First-principles data

crystal	symmetry	functional	cell volume per atom [Å³ per atom]	measured
NiCr<sub>2</sub>Se<sub>2</sub>S<sub>2</sub>	C2/m	r2SCAN meta-GGA	17.8	-
CdZn<sub>2</sub>	Fd-3m	r2SCAN meta-GGA	16.6	-
YIrB<sub>2</sub>	Pnma	r2SCAN meta-GGA	12.5	-
NaTiNi2	Fm-3m	r2SCAN meta-GGA	13.8	-
LaTaF8	P-42m	r2SCAN meta-GGA	12.5	-
BaNi<sub>2</sub>Sn	P6<sub>3</sub>/mmc	r2SCAN meta-GGA	23.3	-
LiLaPo<sub>2</sub>	P3m1	r2SCAN+rVV10	36.6	-
SrBe<sub>2</sub>N<sub>2</sub>	I4/mcm	r2SCAN meta-GGA	11.8	volume 11.93 Å³/atom (diffraction)
LuInAl2	P4/mmm	DFT (PBE)	20.3	-
ordered Rb<sub>0.75</sub>K<sub>0.25</sub>Te	P-6m2	r2SCAN meta-GGA	47.1	-
PbIBr	Pnma	r2SCAN+rVV10	33.6	-
CsCl-type RbH	-	r2SCAN meta-GGA	22.8	RbH (Fm-3m): volume 27.50 Å³/atom (diffraction)